r2SCAN predicts that infinite-layer CaCuO2 has an e-ph resistivity at 300 K (I ∥ ab) of 4.310 uOhm cm, a phonon-limited electrical resistivity ρc at 300 K of 264.8 uOhm cm, a total EPC strength λ of 0.116 and an electronic MFP λe (T = 300 K) of 31.68 nm.

PBEsol gives CuLuOTe (P4/nmm) (remark: doubtful: two programs disagree under PBEsol) an average high-frequency dielectric constant of 9.615, a long-wavelength refractive index n∞ averaged over polarisation directions of 3.101 and a birefringence Δn (ne − no) of -0.244.

HSE12 gives Ir2TiZn (P4/mmm) a DOS near EF (about ±0.2 eV) of 0.096 states/eV per atom.

r2SCAN+rVV10 gives r-BN (R3m) (uniaxial strain ∥ [11-20]: +1%) an average volume per atom of 8.8 Å3/atom. Experimentally, unstrained BN (F-43m) has a volume of 5.91 Å³/atom (diffraction).